Calculated properties

At the PBE level, Al8P7Sb [Cm] shows a volume per atom of 21.9 A^3/atom.

According to PBEsol, Mg3Sn [Pm-3m] has a volume per atom of 22.0 A^3/atom.

According to revPBE+D3(BJ), zinc-blende mercury selenide has a volume per atom of 29.1 A^3/atom. As measured, it has a volume of 28.15 Å³/atom (diffraction).

At the PBE+D3 level, Al3InN4 [Pm-3m] shows a volume per atom of 9.8 A^3/atom.

At the PBEsol level, Ti3NiSi4 [#6] shows a volume per atom of 13.7 A^3/atom.

According to MACE-MPA-0 (machine-learned potential), TiSb2 (titanium diantimonide) [#140] has a volume per atom of 21.5 A^3/atom. As measured, it has a volume of 21.42 Å³/atom (293 K, diffraction).

According to PBE, In2TaVO8 [#38] has a volume per atom of 14.8 A^3/atom.

At the PBE level, InGaO3 [#161] shows a volume per atom of 11.6 A^3/atom. In experiments on InGaO3 (P63/mmc), the volume is 11.42 Å³/atom (diffraction).

According to PBE, double perovskite Ba2ScTaO6 has a volume per atom of 14.3 A^3/atom.

According to MACE-MPA-0 (machine-learned potential), In2CrO6 [#162] has a volume per atom of 12.1 A^3/atom.

According to SevenNet-l3i5 (machine-learned potential), B2 RuZr has a volume per atom of 17.7 A^3/atom. When it is measured, the volume is 17.21 Å³/atom (diffraction).

At the CHGNet 0.3.0 (machine-learned potential) level, In3GaP4 [P-43m] shows a volume per atom of 24.5 A^3/atom.

According to PBEsol, CoIr2Al3 [#164] has a volume per atom of 12.8 A^3/atom.

According to PET-OMat-S (machine-learned potential), MnFe3Pt5Ni7 [P2] has a volume per atom of 12.8 A^3/atom.

At the PET-MAD-S 1.6 (machine-learned potential) level, AgCuPdSn [#31] shows a volume per atom of 16.2 A^3/atom.

According to PET-MAD-S 1.6 (machine-learned potential), NbB2 (niobium diboride) [#65] has a volume per atom of 9.3 A^3/atom.

At the r2SCAN+D3(BJ) level, Li5NCl2 [R-3m] shows a volume per atom of 13.1 A^3/atom.

According to SevenNet-0 (machine-learned potential), Mg3ZnO4 [Cmmm] has a volume per atom of 9.8 A^3/atom.

According to PBEsol, rhombohedral BiAlO3 has a volume per atom of 11.0 A^3/atom.

According to MEAM (force field), Co2Pd [Immm] has a volume per atom of 12.5 A^3/atom.

At the PET-OMat-S (machine-learned potential) level, AuCuSn2 [#164] shows a volume per atom of 21.6 A^3/atom.

According to PBEsol, Ta2WCN2 [#38] has a volume per atom of 10.5 A^3/atom.

According to PET-OMat-S (machine-learned potential), ZnNiTe2 [#164] has a volume per atom of 21.0 A^3/atom.

At the PBEsol level, RhPd2 [#164] shows a volume per atom of 14.2 A^3/atom.